DFT results

Formula; Space group; Method; Volume [Å³ per atom]; lab value
defect chalcopyrite manganese thiogallate; -; DFT-r2SCAN; 22; MnGa2S4 (C2/c): volume 20.77 Å³/atom (diffraction)
ZrCuSiAs; P4/nmm, #129; optB86b-vdW; 16; -
Cu₂Ga₂Se₃S; C2, #5; DFT-r2SCAN; 21; -
LiH; Fm-3m; DFT-r2SCAN; 8; volume 8.45 Å³/atom (diffraction)
Mg₃Hf₂Ni₂; Cmmm, #65; DFT-r2SCAN; 19; -
potassium tritelluride; Pnma, #62; r2SCAN+rVV10; 37; volume 37.70 Å³/atom (diffraction)
Sr2Rh4PtB4; Fmmm; DFT-r2SCAN; 14; -
GdNi₄B; P6/mmm, #191; DFT-r2SCAN; 12; -